Computed values

PBEsol run on B2 CuZr, biaxially strained by -1% in the (111) plane finished: lattice constant a = 3.215 Å, density = 7.738 g/cm³, mean distance to the nearest neighbour = 2.771 Å, shortest distance from Cu to its first shell of neighbours = 2.771 Å, longest distance from Cu to its first shell of neighbours = 2.822 Å, strain normal to the (111) plane = 1.042 % [measured: unstrained CuZr (CsCl type, Pm-3m): a = 3.262 Å; unstrained CuZr (amorphous, metallic glass): density 7.33 g/cm³]
PBE run on rhombohedral Ba2HgB2O6 (space group No. 166) finished: lattice constant a = 5.513 Å, lattice constant c = 18.38 Å, density = 6.107 g/cm³, mean distance to the nearest neighbour = 1.746 Å, shortest distance from Ba to its first shell of neighbours = 2.812 Å, longest distance from Ba to its first shell of neighbours = 3.231 Å
LDA run on high quartz (SiO2) finished: lattice constant a = 5.055 Å, lattice constant c = 5.544 Å, density = 2.439 g/cm³, mean distance to the nearest neighbour = 1.608 Å [measured: a = 5.02, c = 5.48 Å (β-quartz, single crystal, high-temperature phase, stable above 573 C), density 2.53 g/cm³ (β-quartz)]
PBEsol run on orthorhombic MnFe2PdB2 (space group No. 35), biaxially strained by +3% in the (100) plane finished: lattice constant a = 4.193 Å, lattice constant b = 7.569 Å, lattice constant c = 7.407 Å, density = 8.327 g/cm³, mean distance to the nearest neighbour = 2.188 Å, shortest distance from Fe to its first shell of neighbours = 2.126 Å
PBE run on Ir2PtNiSi4 (space group Pm) finished: lattice constant a = 5.377 Å, lattice constant b = 3.513 Å, lattice constant c = 6.015 Å, density = 10.97 g/cm³, mean distance to the nearest neighbour = 2.387 Å, β of the conventional cell = 90.11 °
PBEsol run on tetragonal MnFeCo6 (space group No. 123) finished: lattice constant a = 3.463 Å, lattice constant c = 6.925 Å, density = 9.287 g/cm³, mean distance to the nearest neighbour = 2.431 Å, shortest distance from Co to its first shell of neighbours = 2.425 Å, longest distance from Co to its first shell of neighbours = 2.472 Å
r2SCAN run on Ba4PdO6 (space group R-3c) finished: lattice constant a = 10.22 Å, lattice constant c = 12.70 Å, density = 6.514 g/cm³, mean distance to the nearest neighbour = 2.309 Å, shortest distance from Ba to its first shell of neighbours = 2.613 Å, longest distance from Ba to its first shell of neighbours = 2.877 Å
LDA run on VW2N3 (space group R32), +2.4% biaxial strain in the (0001) plane finished: lattice constant a = 4.977 Å, lattice constant c = 16.37 Å, density = 13.07 g/cm³, mean distance to the nearest neighbour = 2.129 Å, shortest distance from V to its first shell of neighbours = 2.121 Å, longest distance from V to its first shell of neighbours = 2.135 Å
PBE run on orthorhombic Hf3VCN3 (space group No. 38), without spin polarization finished: lattice constant a = 3.171 Å, lattice constant b = 8.970 Å, lattice constant c = 6.311 Å, density = 11.85 g/cm³, mean distance to the nearest neighbour = 2.202 Å
r2SCAN run on trirutile MgBi2O6 finished: lattice constant a = 4.846 Å, lattice constant c = 9.778 Å, density = 7.784 g/cm³, mean distance to the nearest neighbour = 2.085 Å [measured: a = 4.826, c = 9.719 Å (powder)]
PBEsol run on Zr3Ta5C8 (space group R-3m), +1.6% uniaxial strain along [0001] finished: lattice constant a = 3.181 Å, lattice constant c = 63.82 Å, density = 11.36 g/cm³, mean distance to the nearest neighbour = 2.249 Å, shortest distance from Ta to its first shell of neighbours = 2.229 Å, longest distance from Ta to its first shell of neighbours = 2.243 Å
r2SCAN run on InAlSb2 (space group P3m1) finished: lattice constant a = 4.486 Å, lattice constant c = 7.404 Å, density = 4.959 g/cm³, mean distance to the nearest neighbour = 2.719 Å